First-principles data

DFT-PBE predicts that platinum has a density of states N(E) averaged over approximately E<sub>F</sub> ± 0.2 eV of 1.903 states/eV per atom, a mean Fermi speed of 4.071 10⁵ m/s, a G<sub>VRH</sub> of 54.43 GPa, a Young's modulus (Voigt–Reuss–Hill average) of 152.2 GPa, an elastic stiffness coefficient c<sub>11</sub> of 307.1 GPa and an elastic stiffness coefficient c<sub>12</sub> of 220.5 GPa. In the lab, it shows a shear modulus of 63.12 GPa (298 K), a Young's modulus of 172 GPa (in tension), a C11 of 346.7 GPa (fcc, 298 K) and a C12 of 254 GPa (extrapolated to 0 K). DFT-r2SCAN gives FePd<sub>2</sub>Ni<sub>3</sub> (space group P4mm) a density of states N(E) averaged over approximately E<sub>F</sub> ± 0.2 eV of 1.091 states/eV per atom, a spin polarization near the Fermi level of -72.20 % and a largest atomic spin magnetic moment of 3.060 Bohr magnetons. revPBE gives Ir<sub>2</sub>Au<sub>2</sub>Ga<sub>3</sub>Sn<sub>3</sub> (space group Pm) a density of states N(E) averaged over approximately E<sub>F</sub> ± 0.2 eV of 0.277 states/eV per atom. WC gives Ag<sub>2</sub>Au (space group P6<sub>3</sub>/mmc) (external pressure of 6 GPa) a density of states N(E) averaged over approximately E<sub>F</sub> ± 0.2 eV of 0.250 states/eV per atom. DFT (LDA) gives MgSnSb<sub>2</sub> (space group R3m) a density of states N(E) averaged over approximately E<sub>F</sub> ± 0.2 eV of 0.165 states/eV per atom and a mean Fermi speed of 3.757 10⁵ m/s. LDA+SOC predicts that ThGd (space group Pm-3m) (remark: not the ground state) has a density of states N(E) averaged over approximately E<sub>F</sub> ± 0.2 eV of 2.266 states/eV per atom, a mean Fermi speed of 2.470 10⁵ m/s and a largest atomic spin magnetic moment of 6.846 Bohr magnetons. DFT-PBEsol gives RhCd<sub>2</sub> (space group P4/mmm) a density of states N(E) averaged over approximately E<sub>F</sub> ± 0.2 eV of 0.358 states/eV per atom, a mean Fermi speed of 7.440 10⁵ m/s, a G<sub>VRH</sub> of 46.36 GPa, a Young's modulus (Voigt–Reuss–Hill average) of 121.1 GPa, an elastic stiffness coefficient c<sub>11</sub> of 186.3 GPa and an elastic stiffness coefficient c<sub>12</sub> of 31.44 GPa. DFT-PBE gives Ta<sub>3</sub>Ru<sub>3</sub>P<sub>2</sub> (space group Pm) a density of states N(E) averaged over approximately E<sub>F</sub> ± 0.2 eV of 0.411 states/eV per atom. DFT-r2SCAN gives body-centered cubic aluminium a density of states N(E) averaged over approximately E<sub>F</sub> ± 0.2 eV of 0.385 states/eV per atom and a mean Fermi speed of 16.79 10⁵ m/s. DFT-r2SCAN predicts that gold has a density of states N(E) averaged over approximately E<sub>F</sub> ± 0.2 eV of 0.263 states/eV per atom and a mean Fermi speed of 14.48 10⁵ m/s. DFT (LDA) predicts that In (space group P63/mmc) (remark: doubtful) has a density of states N(E) averaged over approximately E<sub>F</sub> ± 0.2 eV of 0.436 states/eV per atom and a mean Fermi speed of 12.25 10⁵ m/s. DFT-PBE predicts that Zr<sub>2</sub>Ge<sub>2</sub>PF (space group P4mm) (remark: doubtful) has a density of states N(E) averaged over approximately E<sub>F</sub> ± 0.2 eV of 0.285 states/eV per atom. DFT-PBE predicts that Si<sub>2</sub>CSn (space group Pmm2) (external pressure of 3 GPa) has a density of states N(E) averaged over approximately E<sub>F</sub> ± 0.2 eV of 0.252 states/eV per atom and a mean Fermi speed of 8.462 10⁵ m/s. DFT-PBEsol predicts that Mn<sub>2</sub>PBr (space group P3m1) (with the lattice vectors of Mn<sub>2</sub>PI) has a density of states N(E) averaged over approximately E<sub>F</sub> ± 0.2 eV of 0.912 states/eV per atom, a mean Fermi speed of 1.730 10⁵ m/s, a spin polarization near the Fermi level of -63.80 % and a largest atomic spin magnetic moment of 4.056 Bohr magnetons. DFT-PBEsol gives orthorhombic TaNi<sub>3</sub> a density of states N(E) averaged over approximately E<sub>F</sub> ± 0.2 eV of 0.609 states/eV per atom. DFT-PBEsol gives Nb<sub>2</sub>Se<sub>5</sub> (space group I4/mmm) (external pressure of 2 GPa) a density of states N(E) averaged over approximately E<sub>F</sub> ± 0.2 eV of 0.501 states/eV per atom. DFT-PBE predicts that TaNBr (space group Cmmm) (external pressure of 8 GPa) has a density of states N(E) averaged over approximately E<sub>F</sub> ± 0.2 eV of 0.386 states/eV per atom. DFT-PBE gives cubic Laves phase ZrIr<sub>2</sub> a density of states N(E) averaged over approximately E<sub>F</sub> ± 0.2 eV of 0.936 states/eV per atom. LAK predicts that TaMoN (space group P4/nmm) ((110) biaxial strain, ε = -2.25%) has a density of states N(E) averaged over approximately E<sub>F</sub> ± 0.2 eV of 0.237 states/eV per atom. DFT-r2SCAN gives TiW (space group P4/mmm) a density of states N(E) averaged over approximately E<sub>F</sub> ± 0.2 eV of 0.812 states/eV per atom, a mean Fermi speed of 5.333 10⁵ m/s, a spin polarization near the Fermi level of 1.11 % and a largest atomic spin magnetic moment of 0.697 Bohr magnetons. LAK predicts that WNbAlC (space group P-3m1) has a density of states N(E) averaged over approximately E<sub>F</sub> ± 0.2 eV of 0.362 states/eV per atom. DFT-r2SCAN gives TaSi<sub>3</sub>C<sub>4</sub> (space group Pm) (external pressure of 3 GPa) a density of states N(E) averaged over approximately E<sub>F</sub> ± 0.2 eV of 0.266 states/eV per atom. DFT-PBE predicts that a sheet of iron thiogallate (isotropic in-plane strain of +0.75%) has a density of states N(E) averaged over approximately E<sub>F</sub> ± 0.2 eV of 0.467 states/eV per atom, a spin polarization near the Fermi level of -65.53 % and a largest atomic spin magnetic moment of 3.360 Bohr magnetons. DFT-PBE predicts that RhCoAl<sub>2</sub> (space group P4/mmm) has a density of states N(E) averaged over approximately E<sub>F</sub> ± 0.2 eV of 0.339 states/eV per atom, a mean Fermi speed of 3.714 10⁵ m/s, a spin polarization near the Fermi level of 30.92 %, a G<sub>VRH</sub> of 107.3 GPa, a Young's modulus (Voigt–Reuss–Hill average) of 269.8 GPa and an elastic stiffness coefficient c<sub>11</sub> of 296.8 GPa.